Task: estimate the r2SCAN+rVV10 result for Bi2Te3 (P-3m1).
Answer: K_0 28 GPa
In experiments on Bi2Te3 (alpha, rhombohedral tetradymite, R-3m), the bulk modulus is 32.5 GPa.